Simulation summary

cubic AgPdTlZr [F-43m, No. 216] was studied in DFT-r2SCAN, where its V/N equals 18.9 A^3/atom.
Within r2SCAN+rVV10, orthorhombic ordered MnGa0.25Al0.75 [Pmmm, No. 47] (ISPIN = 1) (remark: doubtful: it includes the strain energy of another functional's geometry) is found to have an energy referenced to the solution from a ferromagnetic initial guess of 957.1 meV per Mn atom.
hexagonal S2Se2SnW [P-6m2, No. 187] was studied in PBE0 (remark: doubtful: the step to a band edge, which was taken from another method's bands, may not hold here), where its calculated Eg (direct) equals 2.293 eV.
orthorhombic CSi13 [Imm2, No. 44] was studied in DFT-r2SCAN, where its V/N equals 18.5 A^3/atom.
orthorhombic AgHS [Pmc21, No. 26] was studied in TASK, where its calculated band gap Eg equals 2.20 eV.
Within DFT-PBEsol, monoclinic Cu2HgS2SeSiTe [Cm, No. 8] is found to have a G_VRH of 24.59 GPa, a Young's modulus (Voigt–Reuss–Hill average) of 65.92 GPa, a polycrystalline Poisson's ratio ν (Hill average) of 0.341, a polycrystalline longitudinal sound velocity of 4.109 km s⁻¹ and a polycrystalline shear wave velocity of 2.021 km s⁻¹.
tetragonal hafnium oxide [P42/nmc, No. 137] was studied in PBEsol+SOC, where its electron effective mass m* equals 0.85 m_e.
Within r2SCANh, Cs2CdSnTeSe3 [P21] (remark: doubtful: it includes the strain energy of another functional's geometry) is found to have an energy difference ΔE with respect to the Cm ordered configuration of -2.362 meV atom⁻¹.
monoclinic gallium antimonate [C2/m, No. 12] was studied in DFT-r2SCAN, where its calculated density equals 5.681 g cm⁻³, its mean nearest-neighbour (NN) spacing equals 1.903 Å, its unit-cell edge length a equals 12.42 Å, its b-axis lattice constant equals 3.869 Å, its lattice parameter c equals 6.508 Å and its conventional unit-cell parameter β equals 107.2 degrees. In experiments on GaSbO4 (rutile, P42/mnm), the density is 6.54 g/cm³.
trigonal As6BiNa3Se12 [P-3, No. 147] was studied in MS1 (remark: doubtful: it includes the strain energy of another functional's geometry), where its formation energy per atom equals -0.39 eV per atom.
Within PET-OMat-S (machine-learned potential), half-Heusler CuMgSb [F-43m, No. 216] (biaxial ε∥ = -1.5%, (001) plane) is found to have a V/N of 19.9 A^3/atom. In experiments on unstrained CuMgSb (F-43m), the volume is 19.55 Å³/atom (diffraction).
Within MACE-MPA-0 (machine-learned potential), hexagonal chromium nitride [P63/mmc, No. 194] ([1-100] axis strained uniaxially by -2%) is found to have an energy relative to the unstrained structure of 2.889 meV atom⁻¹ and a tension-positive uniaxial stress of -6.036 GPa.
Within DFT-r2SCAN, MgScSi6 [P4/mmm] (on the lattice of MgScGa6) is found to have an average DOS within approximately ±0.2 eV of the Fermi level of 0.337 states/eV per atom.
Within DFT-PBEsol, EuNiSn3 [I4mm] is found to have a unit-cell edge length a of 4.670 Å, a lattice parameter c of 10.62 Å, a calculated density of 8.125 g cm⁻³, a mean nearest-neighbour (NN) spacing of 2.649 Å, a shortest bond length from Sn to its first coordination sphere of 2.432 Å and a longest Sn–X distance (X = first-shell neighbor) of 2.509 Å.
Within DFT (LDA), TlPbI2Br [Pmmm] is found to have an electron effective mass m* of 0.59 m_e.
ZrTa2Al4 [I4/mmm] was studied in DFT-r2SCAN, where its V/N equals 17.4 A^3/atom.